Simulation summary

Task: estimate the revPBE result for the (111) L12 MnNi3 surface (8.1 Å slab).
Answer: net magnetic moment 1.26 μB/atom

Task: estimate the LDA result for the (010) GeSb2SnTe5 surface (Cm, no. 8) (6.2 Å slab).
Answer: ionization energy 4.66 eV

Q: What does PBEsol give for BaCaHfO6Sn (I-4, no. 82) (remark: doubtful)?
A: The calculated band gap is 4.01 eV.

As measured, NiSi (Pnma) has a volume of 12.15 Å³/atom (diffraction).
Task: estimate the PBE result for B31 NiSi.
Answer: volume 12.2 Å³/atom

Q: What does r2SCAN give for ordered Hf0.25Ti0.75O2 (Immm, no. 71)?
A: The lattice constant a is 6.054 Å, the lattice constant b is 6.560 Å, the lattice constant c is 6.609 Å, the density is 5.694 g/cm³, the mean distance to the nearest neighbour is 1.965 Å and the mean distance from Hf to its 6 nearest neighbours is 2.057 Å.

Q: What does HSE06@PBE give for the (100) Al3As2P surface (I-4m2, no. 119) (6.0 Å slab)?
A: The ionization energy is 5.83 eV.

Q: What does PBE give for MgCdZnTe3 (P3m1)?
A: The calculated band gap is 0.90 eV.

Q: What does PBE+D3(BJ) give for Bi2Sb2Se3Te3 (C2/m, no. 12)?
A: The volume is 29.9 Å³/atom.

Task: estimate the PBE+D3(BJ) result for HgMg2SeTe3Zn (Pm, no. 6).
Answer: formation energy -0.53 eV/atom

Q: What does PBEsol give for the (10-10) SbTe surface (P-3m1, no. 164) (5.0 Å slab)?
A: The surface energy is 0.35 J/m2.

Task: estimate the PBE result for a (010) slab of ZrPtSi (zirconium platinum silicide) (Pnma, no. 62) (7.8 Å slab).
Answer: work function 4.39 eV

Q: What does r2SCAN give for a neutral Ge vacancy defect (VGe) in B20 GeRh (32-atom supercell)?
A: The density of states within about 0.4 eV of the Fermi level is 0.489 states/eV per atom.

Q: What does PBEsol give for a neutral Te vacancy defect (VTe) in HfSe2Te2Zr (P2/m, no. 10) (24-atom supercell)?
A: The calculated widest gap near the Fermi level is 0.218 eV and the calculated gap between filled and empty levels is 0.000 eV.

Task: estimate the GFN1-xTB (tight binding) result for Al4As6Ga2InP (Cm, no. 8).
Answer: shear modulus (Hill average) 26.95 GPa, Young's modulus (Hill average) 70.98 GPa and highest zone-centre vibration of the computed cell 401.3 cm⁻¹

Q: What does PET-OMat-S (machine-learned potential) give for a neutral Ti-on-Hf antisite (TiHf) in Hf2TiSe6 (hafnium titanium selenide) (P-3m1, no. 164) (36-atom supercell, referenced to the pure elements) (remark: doubtful: it includes the strain energy of another functional's geometry)?
A: The formation energy is 0.56 eV.

Task: estimate the MACE-MPA-0 (machine-learned potential) result for a neutral Ge vacancy defect (VGe) in ordered TiSi0.5Ge0.5 (P2/m, no. 10) (24-atom supercell, referenced to the pure elements).
Answer: formation energy 1.67 eV